Within PBE, Al5P4As (space group I-4) is found to have a one-third of the trace of the high-frequency dielectric tensor of 8.382 and a static refractive index n(0) averaged over directions of 2.895. CoFe (space group Cmmm) was studied in r²SCAN (remark: doubtful: it includes the strain energy of another functional's geometry), where its formation energy from the elements equals -0.12 eV/atom. Within PBEsol+D3(BJ), In3AlP2As2 (space group R3m) is found to have a computed min. direct gap of 0.219 eV. AgBiO2 (space group P4mm) was studied in LDA (remark: doubtful: the cell is unstable against strain in DFT), where its C11 equals 84.81 GPa, its C12 equals 158.7 GPa, its C13 equals 51.85 GPa, its C33 equals 63.15 GPa and its C44 equals 13.57 GPa. In experiments on YCo5 (P6/mmm), the saturation moment per atom is 1.388 μB. Within r²SCAN, YCo5 (space group P6/mmm) is found to have a net magnetic moment μ of 1.29 μB/atom. Within LDA, SnWSe4 (space group P2/m) (remark: doubtful: it includes the strain energy of another functional's geometry) is found to have a formation energy from the elements of -0.27 eV/atom. Within MACE-MPA-0 (machine-learned potential), Zr4NbN5 (space group I4/mmm) is found to have a modulus of rigidity (Hill average) of 112.9 GPa, an E_Hill of 296.3 GPa, a C11 of 418.0 GPa, a C12 of 236.0 GPa, a C13 of 149.0 GPa and a C33 of 465.8 GPa. 2H-SiGe was studied in PBEsol, where its modulus of rigidity (Hill average) equals 57.03 GPa, its E_Hill equals 138.7 GPa, its structural energy difference relative to the P3m1 form equals -0.43 meV per atom, its Hill-averaged Poisson ratio equals 0.216 and its H_V (empirical estimate) equals 8.611 GPa. Sn2Ge5Pb (space group P3m1) was studied in MACE-MPA-0 (machine-learned potential), where its formation energy from the elements equals 0.13 eV/atom. Sc2Ge2Te5 (space group P-3m1) (-4.5% axial strain along [1-100] at fixed cross-section) was studied in rev-vdW-DF2, where its computed min. direct gap equals 0.591 eV. MgCd2Zn3Se6 (space group P31m) was studied in PET-OMAD-S+D3(BJ) (machine-learned potential), where its mean atomic volume equals 24.0 A^3/atom. Within MS2, BaSrZr2O6 (space group Imm2) (-3% equibiaxial strain in (010)) (remark: doubtful: it includes the strain energy of another functional's geometry) is found to have a strain-induced change in total energy of 42.19 meV per atom. Cd6SSe3Te2 (space group P3m1) was studied in HSEsol, where its computed band gap E_g equals 0.80 eV. NiSb3 (space group Im-3) was studied in PBE, where its crystallographic density D_x equals 7.104 g/cc, its mean nearest-neighbor separation equals 2.590 Å, its lattice parameter along the a axis equals 9.255 Å and its ⟨d⟩ from the Ni site to its 6 NNs equals 2.590 Å. BAl5N5P (space group P3m1) was studied in PBEsol (remark: doubtful), where its average electron effective mass equals 0.64 m₀. Sr2HfPbO6 (space group Fm-3m) was studied in HSE06@PBE, where its computed band gap E_g equals 4.36 eV.